DFT results

Within TPSS, GeZrO$_4$ (space group #115) (remark: without LO-TO splitting) is found to have a maximum zone-center phonon frequency (no LO-TO splitting) of 699 cm^-1. Experimentally, GeZrO4 (I41/a) has a highest zone-centre phonon of 802 cm⁻¹ (powder, Raman spectroscopy).
Within MACE-MPA-0 (machine-learned potential), NbTaSe$_5$ (space group #10) (remark: without LO-TO splitting) is found to have a maximum zone-center phonon frequency (no LO-TO splitting) of 230 cm^-1.
Within PET-OMat-S (machine-learned potential), LiH$_2$OCl (space group #63) (+0.75% (100) biaxial strain) (remark: without LO-TO splitting) is found to have a maximum zone-center phonon frequency (no LO-TO splitting) of 3404 cm^-1.
Within DFT-PBEsol, ZrTiO4 (space group Cmmm) (remark: without LO-TO splitting) is found to have a maximum zone-center phonon frequency (no LO-TO splitting) of 784 cm^-1. In the lab, ZrTiO4 (zirconium titanate, Zr/Ti disordered, Pbcn) shows a highest zone-centre phonon of 790 cm⁻¹ (powder, Raman spectroscopy).
Ni$_4$Co$_2$FeMn (space group #115) was studied in PET-OMat-S (machine-learned potential) (remark: without LO-TO splitting), where its maximum zone-center phonon frequency (no LO-TO splitting) equals 280 cm^-1.
SnBi (space group I-4m2) (+2.4% biaxial strain in the (100) plane) was studied in DFT-PBEsol (remark: without LO-TO splitting), where its maximum zone-center phonon frequency (no LO-TO splitting) equals 92 cm^-1.
SnGe$_3$O$_7$ (space group #5) was studied in MACE-MPA-0+D3(BJ) (machine-learned potential) (remark: without LO-TO splitting), where its maximum zone-center phonon frequency (no LO-TO splitting) equals 787 cm^-1.
ScInN2 (space group P4/mmm) (-1% uniaxial strain along [110]) was studied in DFT-PBEsol (remark: without LO-TO splitting), where its maximum zone-center phonon frequency (no LO-TO splitting) equals 503 cm^-1.
Within SevenNet-0+D3(BJ) (machine-learned potential), Cd2SSe (space group R3m) (+1.5% biaxial strain in the (0001) plane, other dimensions held) (remark: without LO-TO splitting) is found to have a maximum zone-center phonon frequency (no LO-TO splitting) of 246 cm^-1.
Within PET-OMAD-S (machine-learned potential), Pt$_2$RhTe$_6$ (space group #12) (remark: without LO-TO splitting) is found to have a maximum zone-center phonon frequency (no LO-TO splitting) of 208 cm^-1.
Within Stillinger-Weber (force field), zinc-blende ZnS (space group F-43m) (+2% uniaxial strain along [111]) (remark: without LO-TO splitting) is found to have a maximum zone-center phonon frequency (no LO-TO splitting) of 473 cm^-1. Experiment gives unstrained ZnS (F-43m) a highest zone-centre phonon of 277 cm⁻¹ (Raman scattering at room temperature).
Within PBE+U+D3(BJ)-ATM, MgZnO2 (space group R-3m) (-2.25% uniaxial strain along [0001]) (remark: without LO-TO splitting) is found to have a maximum zone-center phonon frequency (no LO-TO splitting) of 546 cm^-1.
ordered In$_{0.5}$Ga$_{0.5}$N (space group #160) was studied in PET-OMat-S (machine-learned potential) (remark: without LO-TO splitting), where its maximum zone-center phonon frequency (no LO-TO splitting) equals 622 cm^-1.
CdMgPI (space group #156) (+0.5% (0001) biaxial strain) was studied in PBEsol+D3(BJ) (remark: without LO-TO splitting), where its maximum zone-center phonon frequency (no LO-TO splitting) equals 403 cm^-1.
Within DFT-PBEsol, NbLuO$_4$ (space group #141) (remark: without LO-TO splitting) is found to have a maximum zone-center phonon frequency (no LO-TO splitting) of 915 cm^-1.
Within PET-OMAD-S (machine-learned potential), HfTaSi2 (space group Cmmm) (remark: without LO-TO splitting) is found to have a maximum zone-center phonon frequency (no LO-TO splitting) of 367 cm^-1.
Within PET-MAD-S 1.6 (machine-learned potential), CdAgMg$_2$ (space group #225) (remark: without LO-TO splitting) is found to have a maximum zone-center phonon frequency (no LO-TO splitting) of 225 cm^-1.
Within DFT-PBEsol, NbH (space group #139) (-0.75% (001) biaxial strain) (remark: without LO-TO splitting) is found to have a maximum zone-center phonon frequency (no LO-TO splitting) of 1583 cm^-1.
Within DFT-PBEsol, ordered CdSe$_{0.5}$Te$_{0.5}$ (space group #160) (remark: without LO-TO splitting) is found to have a maximum zone-center phonon frequency (no LO-TO splitting) of 176 cm^-1.
Within MACE-MPA-0 (machine-learned potential), GaPtLi$_2$ (space group #216) (remark: without LO-TO splitting) is found to have a maximum zone-center phonon frequency (no LO-TO splitting) of 393 cm^-1.
Sr2HfSiO6 (space group Fm-3m) was studied in r2SCAN+D3(BJ)-ATM (remark: without LO-TO splitting), where its maximum zone-center phonon frequency (no LO-TO splitting) equals 870 cm^-1.
Within PET-OMAD-S (machine-learned potential), rhombohedral Zn2AsBr (space group R3m) (under uniaxial strain of +2.25% in the [11-20] direction, other dimensions fixed) (remark: without LO-TO splitting) is found to have a maximum zone-center phonon frequency (no LO-TO splitting) of 261 cm^-1.
Within Stillinger-Weber (force field), Cd3ZnSe4 (space group P21) (remark: without LO-TO splitting) is found to have a maximum zone-center phonon frequency (no LO-TO splitting) of 310 cm^-1.
Within PBEsol+D3(BJ), LiNaSiH$_6$ (space group #216) (-0.5% axial strain in the [111] direction) (remark: without LO-TO splitting) is found to have a maximum zone-center phonon frequency (no LO-TO splitting) of 1981 cm^-1.